Simulation summary

We ran DFT-LDA on 2H-SnS2 (P-3m1) (-0.5% (0001) biaxial strain) and found that its V/N is 21.6 Å3/atom.
We ran PBEsol on HSE06 bands + spin-orbit coupling on zinc-blende CdSe (at 3 GPa) and found that its 300 K electron mobility averaged over x, y and z is 774.3 cm² V⁻¹ s⁻¹ and its μ_p at 300 K (isotropic average) is 59.79 cm² V⁻¹ s⁻¹. Experimentally, CdSe (zincblende, F-43m) at ambient pressure has a hole mobility of 10 cm²/(V s) (intrinsic). Experimentally, CdSe (β, F-43m) at ambient pressure has an electron mobility of 500 cm²/(V s) (single crystal, 300 K, largest measured, nearly pure).
We ran LAK on B6O (R-3m) and found that its V/N is 7.4 Å3/atom. As measured, it has a volume of 7.37 Å³/atom (diffraction).
When Ga3P2Sb (Imm2) is calculated with PET-OMat-S (machine-learned potential), the V/N is 23.6 Å3/atom.
We ran RPBE on GaAlN2 (P3m1) (-1.2% biaxial strain in the (0001) plane) and found that its V/N is 11.2 Å3/atom.
When InNaSe2 (R-3m) is calculated with HSE06@PBE, the calculated band gap E_g is 1.80 eV.
When VSi3 (I4/mmm) is calculated with WC (remark: doubtful), the ⟨v_F⟩ is 3.244 10⁵ m/s.
When cristobalite-type BAsO4 is calculated with DFT-LDA (remark: doubtful), the harmonic average of the effective mass of holes over crystal directions is 2.086 m0.
We ran DFT (PBEsol) on ordered Al0.5Ga0.5F3 (R-3) and found that its V/N is 11.3 Å3/atom.
When Ru2LuSi2 (I4/mmm) (lattice fixed to that of LaRu2Si2) is calculated with DFT-LDA, the density of states N(E) averaged over approximately E_F ± 0.2 eV is 0.524 states/eV per atom.
We ran HSE06 hybrid DFT on HgTe (F-43m) (at 4 GPa) and found that its calculated minimum direct band gap is 0.152 eV. Experimentally, HgTe (F-43m) at ambient pressure has a band gap of 0.0 eV (300 K).
When 3R-GaCuO2 (+1.2% (0001) biaxial strain) is calculated with PET-OMat-S (machine-learned potential), the V/N is 11.6 Å3/atom. Measurements on unstrained GaCuO2 (R-3m) find a volume of 11.32 Å³/atom (diffraction).